We ran HSE06 on HfSi in P63/mmc, no. 194 and found that its calculated bandgap is 0.0 eV. We ran HSEsol on ScCa3NP2 in Immm, no. 71 and found that its calculated bandgap is 1.1 eV. When Rh3CaGe2 in P6/mmm, no. 191 (-2% strain applied along the [0001] axis) is calculated with PBEsol, the calculated bandgap is 0.0 eV. When alpha-FeBiO3 (under +6.75% shear between [1-100] and [0001]) is calculated with PBEsol, the calculated bandgap is 0.8 eV. We ran LDA on Mn2S3 in R-3c, no. 167 (at 4.5 GPa) and found that its calculated bandgap is 0.0 eV. We ran DSH on C in C2/m, no. 12 and found that its calculated bandgap is 5.2 eV. In the lab, C (diamond, Fd-3m) shows a band gap of 5.45 eV (298 K). We ran rev-vdW-DF2 on NbW3S3Se5 in P3m1 (+2% biaxial strain in the (0001) plane) and found that its calculated bandgap is 0.0 eV. We ran rev-vdW-DF2 on GeSb2SeTe3 in Pm (-2% biaxial strain in the (001) plane) (remark: doubtful: the gap is so narrow that the bands may be crossed or inverted) and found that its calculated bandgap is 0.1 eV. We ran r2SCAN on Al5Co4Zr in P4/mmm, no. 123 and found that its calculated bandgap is 0.0 eV. We ran r2SCAN on MgTe in F-43m (at 3 GPa) and found that its calculated bandgap is 3.1 eV. In experiments on MgTe (F-43m) at ambient pressure, the band gap is 3.6 eV. We ran LDA on C14H12N2O4 in P-1, no. 2 ((001) in-plane biaxial strain of +0.8%) and found that its calculated bandgap is 2.8 eV. When AlCo2Sc2 in Immm, no. 71 is calculated with HSE06, the calculated bandgap is 0.0 eV. We ran HSE06 on GaAu2AsSe4 in I-4, no. 82 and found that its calculated bandgap is 0.9 eV. We ran LDA on PdCo3Ca2Ge2P2 in C2, no. 5 and found that its calculated bandgap is 0.0 eV. We ran HSE06 on Be4Cd2Se3Te3 in P3m1, no. 156 and found that its calculated bandgap is 1.3 eV. We ran HSE06 on Y3As2Bi in P-3m1, no. 164 (P3m1 site ordering, fraction of unlike pairs = 17%) and found that its calculated bandgap is 0.0 eV. When PtI2Br in C2/c, no. 15 ((001) in-plane biaxial strain of +1%) is calculated with r2SCAN0, the calculated bandgap is 1.8 eV. We ran HSEsol on Pd4Pt3Co in C2/m, no. 12 (in the CoPt3Ni4 lattice) and found that its calculated bandgap is 0.0 eV. When C7H6FN3O4S2 in P1, no. 1 is calculated with r2SCAN+D3(BJ)-ATM, the calculated bandgap is 3.7 eV. We ran DD-r2SCANH on COS in R3m, no. 160 (at 4 GPa) and found that its calculated bandgap is 7.1 eV. When C6H8Tl2O4 in P-1, no. 2 is calculated with TM, the calculated bandgap is 2.8 eV. When Mo2W2SeTe7 in Cm, no. 8 ((100) in-plane biaxial strain of +2%) is calculated with HSE06, the calculated bandgap is 0.9 eV. We ran LDA on MnRhCl6 in C2 (spins up-up-down) and found that its calculated bandgap is 0.0 eV. When POBr3 in Pmn21 is calculated with DD-PBE0, the calculated bandgap is 6.8 eV. We ran PBEsol+DMFT on VLuN2 in P63/mmc, no. 194 (in the LuNbN2 lattice) and found that its calculated bandgap is 0.0 eV. We ran PBEsol on ordered Hf0.2Ti0.8C in R-3m, no. 166 (-1.5% strain applied along the [11-20] axis) and found that its calculated bandgap is 0.0 eV. We ran PBEsol+DMFT on CoPS in P21/c, no. 14 and found that its calculated bandgap is 0.5 eV. In the lab, CoPS (pyrite-type derivative, tetragonal) shows a band gap of 0.4 eV (298 K). We ran PBE0 on ordered Rb0.5Na2.5As in Immm, no. 71 ((010) in-plane biaxial strain of -1%) and found that its calculated bandgap is 0.9 eV. We ran PBEsol on Sc8AsP3Te4 in R-3m, no. 166 (in the Sc8AsP3Se4 lattice) and found that its calculated bandgap is 0.0 eV. We ran DD-RSH-CAM on ordered Ta1.5Nb0.5O5 in P1, no. 1 (+1.5% strain applied along the [100] axis) and found that its calculated bandgap is 5.2 eV. When fluorite CaF2 is calculated with HSE03, the calculated bandgap is 9.1 eV. As measured, it has a band gap of 12.0 eV (approximate value). When BaLaNO in R3m (-2.4% biaxial strain in the (0001) plane, other dimensions held) is calculated with r2SCAN, the calculated bandgap is 1.0 eV.